DFT results

| crystal | symmetry | system | functional | calculated minimum direct band gap [eV] | measured |
|---|---|---|---|---|---|
| lead(II) metavanadate (PbV₂O₆) | C2/m | +1.5% biaxial strain in the (001) plane, other dimensions held | LDA | 2.092 | unstrained PbV2O6 (Pnma): band gap = 2.6 eV |